DFT results

r2SCAN+rVV10 gives Ag2PbMgCl6 in R3 a mean Bader atomic volume of silver of 20.0 Å3, a mean Bader atomic volume of lead of 23.8 Å3, a mean Bader atomic volume of magnesium of 5.6 Å3 and a mean Bader atomic volume of chlorine of 29.1 Å3.
DFT (r2SCAN) predicts that hafnium(IV) sulfate in Pnma has an E_coh (SOC) of 5.20 eV/atom.
DFT (r2SCAN) predicts that Ti2Mo4Ge3C3 in C2/c has a Ge 4p electron count per atom (filled states) of 2.8, a Ge 4p-band center vs. EF (occupied states) of -3.57 eV, a C 2p electron count per atom (filled states) of 3.2 and a C 2p-band center vs. EF (occupied states) of -5.01 eV.
hybrid DFT (HSE06) predicts that CaCe3V4O16 in P-4m2 has a calculated band gap of 0.00 eV.
DFT (r2SCAN) predicts that Ti2CoNiRh2Al2 in P-4m2 has a Ti 3d electron count per atom (filled states) of 2.8, a Ti 3d-band center vs. EF (occupied states) of -2.75 eV, a Co 3d electron count per atom (filled states) of 7.8, a Co 3d-band center vs. EF (occupied states) of -2.44 eV, a Ni 3d electron count per atom (filled states) of 8.9 and a Ni 3d-band center vs. EF (occupied states) of -2.32 eV.
r2SCAN+rVV10 gives Cs3SI in Pnma an energy above the ground-state hull of 35 meV per atom, a crystal binding energy relative to isolated atoms of 2.83 eV/atom, a density of 3.88 g/cc and a formation energy per atom including spin-orbit coupling of -1.449 eV/atom.
r2SCAN+U predicts that BaHo2CoO5 in Pnma has a Ba 5p electron count per atom (filled states) of 5.9, a DOS-weighted average of E − E_VBM over occupied Ba 5p states of -11.58 eV, a Ho 5d electron count per atom (filled states) of 1.3, a DOS-weighted average of E − E_VBM over occupied Ho 5d states of -3.18 eV, a Co 3d electron count per atom (filled states) of 7.2 and a DOS-weighted average of E − E_VBM over occupied Co 3d states of -2.91 eV.
r2SCAN+U+rVV10 gives Ag3WCl8 in C222 a density-of-states mass of conduction electrons of 1.8 m0, an effective density of states for electrons at T = 300 K of 6e+19 per cm³, a spacing of the two lowest conduction bands in the spin channel of the CBM of 0.20 eV, an energy of the opposite-spin conduction band minimum above the CBM of 0.66 eV, a hole effective mass mh* of 2.2 m0 and a valence-band density-of-states effective mass of 3.6 m0.
hybrid DFT (HSE06) gives type-II clathrate Na3Si17 a calculated band gap of 0.00 eV. Measurements on it find a band gap of 0 eV (metallic, no gap).
r2SCAN+rVV10 predicts that CsAuCl2 in P6_3/mmc has a formation enthalpy of -1.24 eV/atom.
r2SCAN+rVV10 predicts that CuIn2Se4 in I-4 has an electric field gradient Vzz at Cu of 0.85 ×10²¹ V/m², an asymmetry parameter of the electric field gradient at Cu of 0.00, a magnitude of the Cu quadrupole coupling constant of 4.54 MHz, a highest Cu NQR frequency of 2.27 MHz, an electric field gradient Vzz at Se of -15.4 ×10²¹ V/m² and an asymmetry parameter of the electric field gradient at Se of 0.34.
DFT (r2SCAN) predicts that Au2GeTe in R-3m has an ε2 at 0.5 eV excluding the intraband (Drude) term of 95, an ε2 at 0.75 eV excluding the intraband (Drude) term of 57, an ε2 at 1 eV excluding the intraband (Drude) term of 42, an ε2 at 1.25 eV excluding the intraband (Drude) term of 39, an ε2 at 1.5 eV excluding the intraband (Drude) term of 31 and an ε2 at 2 eV excluding the intraband (Drude) term of 17.